r2SCAN predicts that ScPtBi [F-43m] has a crystal density of 10.92 g/cc, an energy of cohesion of 5.05 eV atom⁻¹ and an electronic DOS g(EF) of 0.008 per eV per atom. r2SCAN gives In2S3 [R-3m] a bulk modulus K of 28 GPa. Measurements on In2S3 (I41/amd) find a bulk modulus of 63 GPa (powder, high-pressure X-ray diffraction). SCAN gives ordered SrHg1.5Cd0.5O3 [C2/m] a calculated smallest valence-to-conduction band separation at the same k-point of 2.37 eV. PBEsol gives TiMoSi4 [Cccm] a net spin moment of 0.0 μB/atom. Boltzmann equation in r2SCAN+U gives Zn2WO4 [C2/c] an off-diagonal share of the phonon thermal conductivity at 300 K in an r2SCAN+U BTE calculation of 21.95 %, a ratio of maximum to minimum directional lattice thermal conductivity at 300 K from the Boltzmann transport equation with r2SCAN+U of 2.48, a smallest principal value of the lattice thermal conductivity tensor at 300 K from the Boltzmann transport equation with r²SCAN+U of 0.93 W/(m K), a r2SCAN+U BTE mode-averaged phonon linewidth normalized by frequency at 300 K of 7.45 % and a r2SCAN+U BTE lattice thermal conductivity κ_lat at 300 K, averaged over x, y and z of 1.66 W/(m K). r2SCAN gives Ba3TaNb5Si4O26 [Cm] a crystal density of 4.78 g/cc, an energy above the convex hull of competing phases of 0 meV/atom and an energy of cohesion of 6.69 eV atom⁻¹. r2SCAN predicts that CoNi4Be8 [I-42m] has a crystal density of 5.22 g/cc, an energy above the convex hull of competing phases of 156 meV/atom, an energy of cohesion of 4.35 eV atom⁻¹ and an electronic DOS g(EF) of 0.45 per eV per atom. r2SCAN+rVV10 predicts that NaSc2PS2 [P-3m1] has a crystal density of 2.95 g/cc, an energy above the convex hull of competing phases of 10 meV/atom and an energy of cohesion of 5.13 eV atom⁻¹. Boltzmann equation in r2SCAN+U predicts that BaNiO3 [P6_3cm] (temperature: 300) has a r2SCAN+U BTE lattice thermal conductivity κ_lat at 300 K, averaged over x, y and z of 14.81 W/(m K), a lowest directional κL at 300 K (r²SCAN+U) of 2.63 W/(m K), a r2SCAN+U anisotropy ratio (max/min) of the lattice thermal conductivity at 300 K of 14.9, a r2SCAN+U average phonon linewidth-to-frequency ratio at 300 K of 1.4 % and an off-diagonal share of the phonon thermal conductivity at 300 K in an r2SCAN+U BTE calculation of 5.00 %. r2SCAN gives Ca3YCuSi7 [P-6m2] a net spin moment of 0.0 μB/atom. r2SCAN gives CaBiO3 [R3] a net spin moment of 0.0 μB/atom. r2SCAN+rVV10, without spin-orbit coupling, at 300 K predicts that HgSe [Pnma] has a conduction-band density of states effective mass of 0.96 mₑ and a density of states effective mass of holes mdh of 3.01 mₑ. r2SCAN+U predicts that Ba4SrFeSb2O12 [Aea2] has an average volume per atom of 15 Å3/atom. r2SCAN gives spinel MgSc2S4 a crystal density of 2.66 g/cc, an energy above the convex hull of competing phases of -14 meV/atom and an energy of cohesion of 5.15 eV atom⁻¹. r2SCAN+rVV10 predicts that K2Ag2Au [Immm] has a shear modulus of 14 GPa and an elastic modulus (E) of 36 GPa. r2SCAN predicts that Sc2HfN3 [Immm] has a transparency bandwidth above the lowest plasmon energy of 0.75 eV, a bandwidth of hyperbolic dispersion of 0.00 eV, a C* value in CIELAB colour space of 70, a lightness index L* of 46, an a* of 70 and a CIELAB b* of 3. HSE06 gives ZnBeTe2 [P-4m2] (temperature: 300) a HSE06 lattice thermal conductivity κ_lat in the c direction at 300 K from the phonon Boltzmann equation of 10.50 W/(m K) and a HSE06 isotope effect P = κ_pure/κ_nat − 1 on the lattice thermal conductivity at 300 K of 8.3 %. r2SCAN predicts that V5Si3B [P63/mcm] has a formation energy from the elements of -0.7 eV atom⁻¹. r2SCAN predicts that Sm3Ni6Sb5 [P-6] (remark: 4f moments left out) has a net spin moment of 0.0 μB/atom. r2SCANh predicts that ordered Hg0.25Cd0.5Zn0.25Sb [P2_1] has a calculated VBM–CBM gap of 0.4 eV. r2SCAN predicts that Sc6In4S13 [C2/m] has an average volume per atom of 24 Å3/atom. r2SCAN predicts that Sr2Ca2Dy2NiAl2O11 [C2/m] has an average volume per atom of 12 Å3/atom. Boltzmann equation in PET-MAD, on a structure that the potential relaxed and DFT didn't predicts that Li2BeGeS4 [I-4] (temperature: 300) has a mean lattice thermal conductivity κL at 300 K (BTE, machine learning potential) of 13.33 W/(m K), a highest principal lattice thermal conductivity at 300 K from the Peierls–Boltzmann equation with a machine-learned force field of 15.86 W/(m K), a lattice thermal conductivity along the least conductive direction at 300 K (BTE, machine-learned potential) of 12.06 W/(m K), a κL anisotropy (max/min) at 300 K from the phonon BTE with an ML potential of 1.31, a MLIP-BTE average κ_lat at 300 K with no isotope scattering of 13.88 W/(m K) and a mean frequency-normalised phonon linewidth at 300 K from MLIP-based Boltzmann transport of 0.84 %. r2SCAN predicts that Sr3MgIrO6 [R-3c] has a formation energy from the elements of -2.5 eV atom⁻¹.